Calculated properties

DFT (r2SCAN) predicts that rhombohedral Pb4Sn3Se2Te5 [R3m] (-1.5% (0001) biaxial strain) has a mean atomic volume of 31.9 Å^3/atom. DFT (PBEsol) gives hexagonal Ti5As3 [P63/mcm] a formation energy from the elements of -0.94 eV atom⁻¹. SCAN gives cubic TiRhCoCu [F-43m] a calculated band gap of 0.00 eV. r2SCAN+SOC predicts that rhombohedral Na2Hg2CaBi2 [R-3m] (-1% (0001) biaxial strain) has a N(E) within ~0.2 eV of E_F of 0.334 states/eV per atom. PET-OMat-S (machine-learned potential) gives SrNiCoSn2 [P4/nmm] a formation energy from the elements of -0.29 eV atom⁻¹. DFT (PBEsol) predicts that Mg4ZnS5 [R3m] has a total (electronic + ionic) dielectric constant of 7.2. SevenNet-0+D3(BJ) (machine-learned potential) predicts that orthorhombic C5H5NO3 [Pnma] (under 4 GPa) has a mean atomic volume of 8.2 Å^3/atom. In experiments on C5H5NO3 (Pnma) at ambient pressure, the volume is 10.29 Å³/atom (293 K, diffraction). vdW-DF-cx predicts that hexagonal MgHCl [P63/mmc] (+0.75% (11-20) biaxial strain) has a calculated lowest direct band-gap energy E_dir of 3.156 eV.